formula, symmetry, system, theory, remark, result, experiment
LaYAl₂O₆, R32, "Zr replacing Y, 1 out of 4", RPBE, doubtful: it includes the strain energy of another functional's geometry, substitution energy E_sub 3.33 eV, -
NiSi2, Fm-3m, "Fe substituting for Ni, 1 in 8", PET-OMat-S (machine-learned potential), -, substitution energy E_sub -0.57 eV, -
YNbO₄, P2/c, "(001) surface plane, 5.3-Å-thick slab", PBE0@PBE, -, calculated minimum direct energy gap 6.813 eV, "bulk YNbO4 (monoclinic fergusonite, C2/c): band gap 4.55 eV (powder, UV-vis diffuse reflectance)"
CdSb, Pbca, "Al replacing Cd, 6.25% Al-doped", r2SCAN, -, a-axis length 6.531 Å; unit cell dimension b 8.327 Å; c lattice constant 8.670 Å; avg. dopant–NN distance (5 neighbors) 2.838 Å; ΔV_atom/V_atom 0.182 %, -
Nb3W5, Im-3m, -, MACE-MPA-0 (machine-learned potential), -, formation energy from the elements -0.05 eV/atom, -
HfZrSn₂S₈, Pm, -, PBE+D3(BJ), -, cell volume per atom 22.3 Å³/atom, -
wurtzite AlN, P6₃mc, "(101̄0) surface plane, 13.5-Å-thick slab", rSCAN, doubtful: it includes the strain energy of another functional's geometry, surface energy per unit area 2.39 J m⁻², -
ordered W₀.₂Mo₀.₈, Fmmm, "(010) surface plane, 8.9-Å-thick slab", MACE-MPA-0 (machine-learned potential), -, surface energy per unit area 2.86 J m⁻², -
MnS₂, Pa3̄, "(001) surface plane, 5.5-Å-thick slab", LDA, doubtful: it includes the strain energy of another functional's geometry, surface energy per unit area 1.33 J m⁻², -
B1 ScP, -, "(001) surface plane, 10.6-Å-thick slab", r2SCAN, doubtful: it includes the strain energy of another functional's geometry, surface energy per unit area 0.83 J m⁻², -
ordered In₀.₅Al₁.₅O₃, R3, "neutral Al-site vacancy (site 1 of 3), 40-site supercell, all Δμ = 0 relative to the elemental phases", WC, doubtful: it includes the strain energy of another functional's geometry, formation energy 11.85 eV, -
Cs₂Pd₂PtSe₄, Fmmm, -, rev-vdW-DF2, -, average electron effective mass 1.08 m_0, -
AuIn₂Sb₂, P1̄, "neutral Sb-on-Au antisite defect, 30 atoms/cell", PBEsol, -, DOS near EF (about ±0.4 eV) 0.407 states/eV per atom, -
ordered FeSe₀.₅Te₀.₅, P4/nmm, "free-standing 2D crystal, 3 ML", PBE+D3(BJ), -, net magnetic moment μ 0.94 μ_B/atom, -
ordered W₀.₈Mo₀.₂N, P6̄m2, "neutral N-site vacancy (site 2 of 3), 40-site supercell, all Δμ = 0 relative to the elemental phases", PET-OMAD-S (machine-learned potential), -, formation energy 0.80 eV, -
Ta₄InTe₄Se₄, F4̄3m, "(001) surface plane, 16.5-Å-thick slab", r2SCAN, -, surface energy per unit area 0.18 J m⁻², -
ordered Si₀.₅Ge₀.₅, Imm2, -, LDA, -, calculated band-gap energy 0.00 eV, "Si0.5Ge0.5 (alloy, amorphous): optical gap 1.43 eV (film, hydrogenated a-Si,Ge:H, about 50 at.% Ge, magnetron sputtered, Tauc plot)"
FeNi₆, C2/m, "(100) surface plane, 8.2-Å-thick slab", PET-OMat-S (machine-learned potential), -, surface energy per unit area 2.34 J m⁻², -
Li2TaSbO6, R3, -, r2SCAN, -, calculated largest gap near EF 3.678 eV; calculated energy separation between the highest filled and lowest empty states 3.678 eV, -
PbSnS2, Amm2, "(010) surface, 8.1 Å film", r2SCAN, -, average nearest-neighbor distance 2.623 Å; height difference between the highest and lowest nuclei in the film 6.617 Å; minimum interatomic distance 2.488 Å, -
double perovskite Sr₂ZnWO₆, P2₁/c, "(010) surface plane, 11.2-Å-thick slab", r2SCAN, doubtful: it includes the strain energy of another functional's geometry, surface energy per unit area 1.37 J m⁻², -
LiO4I, I41/a, "sheet, 2 layers", PBE+D3(BJ), -, average electron effective mass 0.84 m_0, -
SnS2, Fd-3m, -, PBE, -, formation energy from the elements -0.37 eV/atom, "SnS2 (P-3m1): formation enthalpy -40 kcal/mol, or -0.578 eV/atom (298 K)"
ScInO₃, R32, -, PBEsol, -, formation energy from the elements -2.59 eV/atom, -